Simulation summary

When trigonal GaInN2 [P3m1] (+2.4% biaxial strain in (0001), no Poisson relaxation) is calculated with PBEsol, the computed smallest direct gap is 0.205 eV. In experiments on In0.5Ga0.5N (alloy, wurtzite, P63mc), the band gap is 1.75 eV (film, 295 K, optical absorption).